Computed values

[DFT (PBEsol)] MgHg₃CdSe₅ (C222, orthorhombic): energy relative to the ordered Imm2 structure = 1.385 meV atom⁻¹
[PET-MAD-S 1.6 (machine-learned potential)] high-pressure clinoenstatite (magnesium metasilicate), (100)-plane biaxial strain: -1%: E(ε) − E(0) = 1.724 meV atom⁻¹, average of the two in-plane principal stresses (tension taken as positive) = -2.799 GPa
[HSE06 hybrid DFT] CoPd2PtTe6 (R-3), at 0.5 GPa: theoretical band gap E_g = 0.00 eV
[v2-sregTM] Zn₂Mg₂SSe₂Te (Amm2, orthorhombic): electron band mass = 0.20 m_e
[r2SCAN+rVV10] Nb₂FeS₆ (Cm, monoclinic), uniaxially strained by -1.6% along [010]: volume per atom = 18.2 A^3/atom
[SevenNet-0 (machine-learned potential)] Fe₂Sb₃ (R-3c, rhombohedral), +1.5% biaxial strain in (0001), no Poisson relaxation (remark: doubtful: it relaxed to a cell whose proportions differ from the given one's by over 8%): E(ε) − E(0) = 5.906 meV atom⁻¹, average of the two in-plane principal stresses (tension taken as positive) = 3.046 GPa
[HSE06 hybrid DFT] Pt₂SnSSe₅ (P3m1, trigonal): theoretical band gap E_g = 0.60 eV
[PET-OMat-S (machine-learned potential)] FeCaN₃ (Cmcm, orthorhombic): bulk modulus = 98 GPa
[r2SCAN meta-GGA] Re5Fe (Cmmm), on the lattice of Mn5Fe (remark: doubtful: a control may not isolate what it is meant to, or may not be quite as described): shear modulus (VRH average) = 209.6 GPa, Hill-averaged Young's modulus = 553.6 GPa
[DFT (PBEsol)] neptunium tribromide (P6₃/m, hexagonal), (0001)-plane biaxial strain: +2.4% (remark: doubtful: the run may have ended in a false, metastable or unconverged electronic or spin state): softest optical mode frequency at q = 0 (negative if unstable) = -224.1 1/cm
[HSE06+D3(BJ)] C26H16O2 (P21/c), +2% biaxial strain in the (010) plane (remark: doubtful: the cell isn't fully relaxed): volume per atom = 10.0 A^3/atom [expt.: unstrained C26H16O2 (P21/c): volume 10.26 Å³/atom (296 K, diffraction)]
[HSE12] Au₂In₃Cu₂ (C2/m, monoclinic): volume per atom = 18.6 A^3/atom